CdZn4S2Se3 [R3m], +1.2% biaxial strain in the (0001) plane by Stillinger-Weber (force field) -> volume 23 Å³/atom
ZrNiGa [P6$_{3}$/mmc] by optB88-vdW -> volume 16 Å³/atom
Sr2YBiO2Te3 [Cm], -1.2% biaxial strain in the (001) plane by DFT-r2SCAN -> volume 28 Å³/atom
IrNi$_{3}$SiGe [P$\bar{6}$m2] by rSCAN -> volume 12 Å³/atom
ZrW$_{3}$SSe$_{7}$ [Cm] by rev-vdW-DF2 -> volume 22 Å³/atom
Ta$_{3}$Co$_{4}$Ge$_{2}$Si$_{2}$ [Immm] by DFT-PBEsol -> volume 13 Å³/atom
UNiP$_{2}$ [P4/nmm] by PET-OMat-S (machine-learned potential) -> volume 16 Å³/atom
V$_{7}$Pd$_{9}$ [I4/mmm] by DFT-HSE06 -> volume 14 Å³/atom
Cs$_{3}$SO$_{4}$H [P$\bar{4}$3m], ε_[111] = -1%, uniaxial by DFT-r2SCAN -> volume 24 Å³/atom
WRu$_{3}$ [Imm2], ε_[001] = -1.5%, uniaxial by DFT-r2SCAN -> volume 14 Å³/atom
Ru$_{2}$BiO$_{6}$ [P$\bar{3}$1m], +2% (0001) biaxial strain by DFT-r2SCAN -> volume 13 Å³/atom
Na2AgPS4 [I-4] by DFT-PBEsol -> volume 22 Å³/atom
carbon dioxide [R$\bar{3}$c], at p = 2 GPa by r2SCAN+rVV10 -> volume 12 Å³/atom [measured: CO2 (Pa-3) at ambient pressure: volume = 14.82 Å³/atom (150 K, diffraction)]
SrZnBiF [P4/nmm], +1.5% (001) biaxial strain by SevenNet-l3i5 (machine-learned potential) -> volume 25 Å³/atom
ScFeC$_{2}$ [Amm2], +1.6% (001) biaxial strain by DFT (LDA) -> volume 10 Å³/atom
B2 ruthenium monoaluminide, -1.6% (110) biaxial strain by DFT-HSE06 -> volume 13 Å³/atom [measured: unstrained RuAl (Pm-3m): volume = 13.39 Å³/atom (diffraction)]
CaPbTe$_{2}$ [P4/mmm] by DFT-r2SCAN -> volume 34 Å³/atom
MoVTe$_{4}$ [P$\bar{3}$m1], +1% (0001) biaxial strain by rev-vdW-DF2 -> volume 25 Å³/atom
sulfur(IV) oxide [Aea2], ε_[010] = +2%, uniaxial by rev-vdW-DF2 -> volume 17 Å³/atom [measured: unstrained SO2 (Aea2): volume = 18.45 Å³/atom (143 K, diffraction)]
Hf$_{2}$NbAl [Cmcm] by DFT-HSE06 -> volume 19 Å³/atom
YSeCl [Pmmn] by rev-vdW-DF2 -> volume 28 Å³/atom
Hf3TiBi2As2 [P3m1] by DFT-HSE06 -> volume 22 Å³/atom
Na$_{6}$CrS$_{4}$ [P6$_{3}$mc], AFM stacking of FM (0001) layers by DFT-r2SCAN -> volume 22 Å³/atom
CsSbH [C2/m] by PET-MAD-S 1.6 (machine-learned potential) -> volume 36 Å³/atom
Li$_{2}$CuSbS$_{4}$ [Pc] by DFT-r2SCAN -> volume 21 Å³/atom
MoAu$_{4}$ [C2/m] by PET-OMat-S (machine-learned potential) -> volume 17 Å³/atom
BaSr$_{5}$ZrO$_{8}$ [Immm] by rigid-ion Morse (force field) -> volume 18 Å³/atom
Sc$_{12}$AlSn$_{3}$ [P4/mmm] by DFT-PBEsol -> volume 22 Å³/atom
Bi$_{3}$O$_{4}$At [P4/mmm] by DFT-r2SCAN -> volume 20 Å³/atom
Cs$_{2}$KCrF$_{6}$ [Fm$\bar{3}$m] by DFT-PBEsol -> volume 18 Å³/atom [measured: volume = 18.25 Å³/atom (diffraction)]
CaSbO$_{3}$ [R$\bar{3}$] by SevenNet-l3i5+D3(BJ) (machine-learned potential) -> volume 14 Å³/atom
beryllium peroxide [Pa$\bar{3}$] by TM -> volume 7 Å³/atom